Simulation summary

Calculations on an Y_La center in Ga₃Ir₄ScLa₂ (C222, #21) (substituted fraction x = 1/6) with DFT-PBEsol yield a substitution energy E_sub of 0.0 eV. With hybrid DFT (HSE06), we obtain for the (112̄0) surface of BiTlNaRb (R3m, #160) (7.9-Å-thick slab) a valence band maximum below the vacuum level of 3.2 eV. Calculations on a V_Ru[0] center (site 1 of 2) in Al₆Rh₂CoRu₃ (Cmmm, #65) (36-site supercell, all Δμ = 0 relative to the elemental phases) with DFT (r2SCAN) (remark: doubtful) yield a defect formation enthalpy ΔHf of 1.9 eV. Calculations on an Al_Ga[0] center (next to 4 N) in AlGa₅N₄P₂ (R3, #146) (periodic cell with 24 atoms) with hybrid DFT (HSE06) yield a computed widest DOS gap near the Fermi level EF of 1.527 eV and a computed highest occupied to lowest unoccupied eigenvalue gap of 1.527 eV. Calculations on In substituting for Cu in 2H-CuAlO2 (P63/mmc) (1 in 8) with DFT-PBEsol yield a substitution energy E_sub of 0.8 eV. Calculations on a Hᵢ[0] center in GeSi₅ (R3, #146) (48-atom cell, Si-rich growth conditions) with vdW-DF3-opt2 (remark: doubtful: it includes the strain energy of another functional's geometry) yield a defect formation enthalpy ΔHf of 1.5 eV. Calculations on a Cd_In center (site 3 of 5) in AlIn₅N₅As (P1, #1) (substituted fraction x = 1/10) with DFT (LDA) yield a N(E) within ~0.4 eV of EF of 0.067 states/eV per atom. Calculations on the (101) surface of Sc3ZnAl2 (P4/mmm) (12.5 Å film) with hybrid DFT (HSE06) yield a work function φ of 3.8 eV. With DFT-PBEsol, we obtain for Zn₅CdSe₄TeS (P3, #143) a bulk modulus B0 of 62 GPa. Calculations on a W_V center in GaNi₂V (Fm3̄m, #225) (substituted fraction x = 1/8) with MACE-MPA-0 (machine-learned potential) yield a substitution energy E_sub of 1.0 eV. Calculations on the (100) surface of Mn₂YGeSi (I4mm, #107) (3.9-Å-thick slab) with DFT (r2SCAN) yield an electron spin polarization in an energy window around EF of 6.19 % and a largest on-site spin moment of 3.420 μ_B. Calculations on a V_W[0] center in WTa₂Si₂ (P4/mbm, #127) (periodic cell with 30 atoms) with MS1 yield a N(E) within ~0.4 eV of EF of 0.526 states/eV per atom. With TM, we obtain for NbPtGe (Pnma) a N(E) within ~0.4 eV of EF of 0.591 states/eV per atom. With DFT-PBEsol, we obtain for a Pd_Ag center (next to 10 Ag and 2 Pt) in Ag₈Pt (I4/mmm, #139) (substituted fraction x = 1/24) a N(E) within ~0.4 eV of EF of 0.290 states/eV per atom. With DFT (r2SCAN), we obtain for a Nᵢ[0] center in Cu₇Ag₂ (C2/m, #12) (27-atom cell, Ag-rich growth conditions) a defect formation enthalpy ΔHf of 1.6 eV. Calculations on the (100) surface of AlGa₃P₃As (Pmm2, #25) (9.7-Å-thick slab) with DFT (LDA) yield a CBM depth below vacuum of 4.7 eV. With DFT (r2SCAN), we obtain for a V_O[0] center (site 1 of 3) in CuSr₂P₂O₈ (C2/m, #12) (periodic cell with 26 atoms) (remark: not the ground state) an average outward relaxation of the first-neighbor shell around the defect of -0.133 angstrom and a largest atomic shift in the host crystal of 0.133 angstrom. Calculations on the (100) surface of RbMnP (P4/nmm) (13.4 Å film) with DFT (r2SCAN) yield a mean nearest-neighbour distance of 2.642 angstrom, a film thickness t from the outermost nuclear positions of 12.55 angstrom and a minimum interatomic distance of 2.195 angstrom. With HSE06@PBE, we obtain for a 2D form of ordered GaSe₀.₅S₀.₅ (R3m, #160) (1 monolayer) (remark: doubtful) a CBM depth below vacuum of 3.2 eV. Calculations on a slab cut parallel to the (100) plane of GaAu₅Ba₂ (about 10 Å thick, orientation given in the ordered crystal's axes, with copper in place of the outermost gold) with DFT-PBEsol yield a mean nearest-neighbour distance of 2.671 angstrom, a vertical distance between the top and bottom atoms of 8.796 angstrom and a substituent–host nearest-neighbor distance in the film of 2.593 angstrom. Calculations on a V_In[0] center in CrInCs₂I₆ (Fm3̄m, #225) (periodic cell with 40 atoms) with DFT (LDA) (remark: not the ground state; doubtful: the moment doesn't fit the electron count, so bands are partly filled on this k-mesh) yield a computed widest DOS gap near the Fermi level EF of 0.250 eV and a computed highest occupied to lowest unoccupied eigenvalue gap of 0.000 eV. With vdW-DF-C09, we obtain for the (010) surface of LiC₂HO₂ (P1̄, #2) (9.4-Å-thick slab) a computed band-gap energy of 2.6 eV. Calculations on the (001) surface of Mo₅WNb₆ (Immm, #71) (6.8-Å-thick slab) with BEEF-vdW yield a N(E) within ~0.2 eV of EF of 1.236 states/eV per atom. Calculations on a slab cut parallel to the (100) plane of Sr₄Sb₂N (about 10 Å thick, orientation given in the ordered crystal's axes, with arsenic in place of the outermost antimony) with DFT-PBEsol yield a work function φ of 3.3 eV. Calculations on a Ta_V center (15-fold site) in V₃C (Cmcm, #63) (substituted fraction x = 1/18) with hybrid DFT (HSE06) yield a N(E) within ~0.4 eV of EF of 0.345 states/eV per atom. With hybrid DFT (HSE06), we obtain for AuCuRbCsCl₆ (I4̄m2, #119) a theoretical density of 3.882 g/cc, a mean nearest-neighbour distance of 2.545 angstrom, a unit-cell edge length a of 7.353 angstrom, a lattice constant c of 10.94 angstrom, an average bond length from Cs to its 12 closest atoms of 3.764 angstrom and an average bond length from Rb to its 12 closest atoms of 3.764 angstrom. With SevenNet-l3i5 (machine-learned potential), we obtain for GaAuAg₂F₆ (C2/m, #12) (remark: without LO-TO splitting) a highest-frequency Γ mode without LO–TO splitting of 492 cm⁻¹. With MS-B86bl, we obtain for PdRhLaSi₂ (I4̄m2, #119) a N(E) within ~0.2 eV of EF of 0.785 states/eV per atom. With hybrid DFT (HSE06), we obtain for the (001) surface of SnGe5 (P21/m) (10.1 Å film, hydrogen-capped) (remark: doubtful: it includes the strain energy of another functional's geometry) an excess energy per unit surface area vs. the bulk and free H₂ molecules of 0.255 J/m^2. Calculations on the (010) surface of ordered Cd₀.₆Zn₀.₄Te (Cm, #8) (6.7-Å-thick slab) with hybrid DFT (HSE06) yield a computed band-gap energy of 2.4 eV. Experimentally, Cd0.6Zn0.4Te (alloy, F-43m) has a band gap of 1.84 eV (film, 4.5 K, exciton photoluminescence plus binding energy). With hybrid DFT (HSE06), we obtain for a V_Au[0] center (next to 1 Au, 1 In and 6 Sn) in Sn₃InCuAu (P3m1, #156) (periodic cell with 36 atoms) a N(E) within ~0.4 eV of EF of 0.358 states/eV per atom. With hybrid DFT (HSE06), we obtain for the (001) surface of MoV₂Nb₈ (C2/m, #12) (10.6-Å-thick slab) a computed band-gap energy of 0.0 eV.